| Formula | Space group | Case | expt. | Functional | Remark | Result |
|---|---|---|---|---|---|---|
| Zr2AuGa | I4/mmm | - | - | PET-OMat-S (machine-learned potential) | - | B0 117 GPa |
| ZnSc2In | Cmcm | - | - | HSE06 hybrid DFT | - | calculated band gap 0.00 eV |
| PbSi3CGe3 | Pmm2 | - | - | HSE06 hybrid DFT | - | min. optical phonon freq. at Γ (imag. as negative) 82.63 cm^-1 |
| L12 TaCo3 | - | +1.5% biaxial strain in the (001) plane, other dimensions held | - | rev-vdW-DF2 | - | D(E) averaged from about 0.2 eV below to about 0.2 eV above EF 0.975 states/eV per atom; mean Fermi speed 2.486 10⁵ m/s; strain-induced change in total energy 9.586 meV atom⁻¹; avg. in-plane stress (+ = tension) 8.241 GPa |
| HfZrTiS6 | P3m1 | - | - | rVV10 | - | volume 21.8 Å3/atom |
| LiAg2AlF6 | Fm-3m | - | - | HSE06 hybrid DFT | - | calculated band gap 4.32 eV |
| Zr2SnAsTe2 | P-4m2 | - | - | vdW-DF-cx | - | calculated band gap 0.00 eV |
| ZnPbSn2P3Sb | P1 | +1% biaxial strain in the (100) plane, other dimensions held | - | r2SCAN meta-GGA | - | strain-induced change in total energy 1.738 meV atom⁻¹; avg. in-plane stress (+ = tension) 0.998 GPa |
| Hf2N2O | I4/mmm | - | - | HSE06 hybrid DFT | - | calculated band gap 3.02 eV |
| N3Cl | Cmc21 | at 4 GPa | - | HISS | - | calculated direct gap Eg,dir 4.228 eV |
| Hg3NCl3 | Pm | - | - | r2SCAN meta-GGA | - | volume 25.1 Å3/atom |
| lanthanum scandate | P21/m | - | - | r2SCAN meta-GGA | - | electron effective mass 0.78 m₀ |
| strontium disulfide | C2/c | - | - | DFT (PBEsol) | - | calculated direct gap Eg,dir 1.245 eV |
| B2 AuMg | Pm-3m | +1.5% biaxial strain in the (001) plane | unstrained AuMg (Pm-3m): volume = 17.31 Å³/atom (diffraction) | SOGGA | - | volume 17.2 Å3/atom |
| Ta2Rh | I4/mcm | - | - | vdW-DF-C09 | doubtful: it includes the strain energy of another functional's geometry | formation energy from the elements -0.28 eV per atom |
| BaTiP2O8 | P-3m1 | - | - | HSE06 hybrid DFT | - | calculated direct gap Eg,dir 4.168 eV |
| TiSi3C4 | Amm2 | -2% biaxial strain in the (001) plane | - | DFT (PBEsol) | - | volume 10.7 Å3/atom |
| Ga3Al3P4As2 | Pmm2 | - | - | DFT (PBEsol) | doubtful | electron effective mass 0.34 m₀ |
| K2Cd2OSe2 | C2/m | - | - | DFT (PBEsol) | - | electron effective mass 0.19 m₀ |
| CaPtSi | P4/nmm | - | - | MACE-MPA-0 (machine-learned potential) | - | VRH shear modulus G 26.27 GPa; VRH-averaged elastic modulus E 70.35 GPa; stiffness matrix element C11 121.5 GPa; stiffness matrix element C12 18.62 GPa; stiffness matrix element C13 67.81 GPa; stiffness matrix element C33 128.7 GPa |
| FeIr2Rh | I-4m2 | at 2 GPa | - | r2SCAN meta-GGA | - | net magnetization 0.91 Bohr magnetons per atom |
| Fe5Ni | P4/mmm | +3% uniaxial strain along [001] | - | r2SCAN meta-GGA | not the ground state | net magnetization 2.41 Bohr magnetons per atom |
| HfMoSn2S8 | C2/m | +1.5% biaxial strain in the (010) plane | - | optB88-vdW | - | volume 23.7 Å3/atom |
| Sr2ScAg3 | P4/mmm | - | - | PET-OMat-S (machine-learned potential) | - | volume 26.7 Å3/atom |